Calculated properties

Compound & Space group & Case & Method & Result & experiment \\
\hline
orthorhombic ZnGeN2 & Pna21 & - & DFT-HSE06 & computed band gap 3.3 eV & band gap = 3.42 eV (powder) \\
monoclinic Rb$_2$N$_2$Cl & C2/m, No. 12 & - & vdW-DF3-opt2 & formation energy from the elements -1.0 eV/atom & - \\
Hf3O & R-3c & (11-26) surface & DFT-PBEsol & γ$_{surf}$ 2.2 J/m² & - \\
orthorhombic CaFeO$_3$ & - & - & DFT-r2SCAN & modulus of rigidity 87 GPa; elastic modulus (E) 221 GPa & - \\
Re2Si2Th & Imma, no. 74 & - & DFT-r2SCAN & average volume per atom 18 Å^3/atom & - \\
kullerudite (NiSe$_2$) & - & - & DFT-PBEsol & average volume per atom 17 Å^3/atom & NiSe2 (Pa-3): volume = 17.67 Å³/atom (diffraction) \\
half-Heusler ZrIrAs & F$\bar{4}$3m, No. 216 & - & DFT-r2SCAN & net magnetization 0.0 μB/atom & - \\
orthorhombic Mg$_2$CdO$_3$ & Cmc2$_1$, No. 36 & temperature: 300 & Boltzmann equation in r2SCAN & direction-averaged lattice contribution to the thermal conductivity at 300 K from Boltzmann transport theory at the r2SCAN level 17.21 W/m-K; minimum over directions of the r2SCAN lattice thermal conductivity (LTC) at 300 K 15.31 W/m-K; lattice thermal conductivity anisotropy ratio κ$_{max}$/κ$_{min}$ at 300 K (BTE, r2SCAN) 1.31; average frequency-normalised phonon linewidth at 300 K (Boltzmann transport, r2SCAN) 0.89 %; off-diagonal fraction κ$_{OD}$/κ$_L$ at 300 K (BTE, r2SCAN) 1.43 % & - \\